Computed values

We ran r2SCANh on GeSi5 [C2/m] and found that its calculated band gap E_g is 1.15 eV.

When InGaS3 (10-10) [R32] (7.4 Å film) is calculated with PBE+D4, the calculated band gap E_g is 1.28 eV. Experiment gives bulk InGaS3 (P61) a band gap of 2.73 eV (imaging spectroscopic ellipsometry).

We ran HSE06 on a nanosheet of Sn3SeS5 [R3] (2 layers) and found that its calculated band gap E_g is 2.13 eV.

We ran PBE0@PBE on a sheet of BiSbSe2Te and found that its calculated band gap E_g is 1.87 eV.

We ran PBEsol on 3C-metallic silver (1 1 1) (21.1 Å film) and found that its calculated band gap E_g is 0.00 eV. Measurements on bulk Ag (Fm-3m) find a band gap of 0 eV (a metal, no gap).

We ran SCAN on a nanosheet of Hf2Sn2Se5S3 (remark: doubtful: the gap is so narrow that the bands may be crossed or inverted) and found that its calculated band gap E_g is 0.13 eV.

When a (110) slab of CoTi (about 8 Å thick, with Mn for the outermost Ti) is calculated with PW91, the calculated band gap E_g is 0.00 eV.

When a (001) slab of silicon(IV) oxide (about 9 Å thick, with S for the outermost O) is calculated with HSE06@PBE, the calculated band gap E_g is 4.21 eV.

We ran revPBE on HfSi4C5 [Imm2] and found that its calculated band gap E_g is 0.82 eV.

When a sheet of In4BrCl3 is calculated with HSE06@PBE, the calculated band gap E_g is 3.14 eV.

When a nanosheet of InCr3O4Cl4 is calculated with HSE03, the calculated band gap E_g is 3.19 eV.

We ran PBE on GeSc2Te2S2 [I-4m2] (remark: doubtful: the gap is so narrow that the bands may be crossed or inverted) and found that its calculated band gap E_g is 0.05 eV.

We ran HSE06 on GaAl3PSb3 (0 1 0) [Cm] (4.2 Å film) and found that its calculated band gap E_g is 2.13 eV.

When zinc-blende InAs [F-43m] is calculated with PBE0, the calculated band gap E_g is 0.00 eV. When it is measured, the band gap is 0.35 eV (bulk).

When ZrSiC2 (11-20) [R3m] (6.6 Å film) is calculated with HSE06, the calculated band gap E_g is 1.43 eV.

When CoCu (10-10) [P-3m1] (8.6 Å film) is calculated with PBE, the calculated band gap E_g is 0.00 eV.

We ran HSEsol on GeSb2Se2Te2 [R3m] and found that its calculated band gap E_g is 0.52 eV.

When Y2Sc3In3N8 [Pmm2] is calculated with r2SCANh, the calculated band gap E_g is 2.12 eV.

When CsCl-type rubidium iodide (1 1 0) [Pm-3m] (18.5 Å film) is calculated with PBE+D4, the calculated band gap E_g is 3.27 eV. As measured, bulk RbI (rocksalt, Fm-3m) has a band gap of 6.1 eV.

We ran optB88-vdW on W2S3Se [Pmc21] and found that its calculated band gap E_g is 0.85 eV.

We ran LDA on the (110) surface of LaMgSi [I41md] (7.7 Å film) and found that its calculated band gap E_g is 0.00 eV.

When HfWN2O2 (0 1 0) [Pc] (15.1 Å film) is calculated with HSE06@PBE, the calculated band gap E_g is 2.86 eV.

When a sheet of InTeI [P21/c] (2 layers) is calculated with HSE06@PBE, the calculated band gap E_g is 2.59 eV.

When Li2Zn2PAs [R3m] is calculated with LDA, the calculated band gap E_g is 0.87 eV.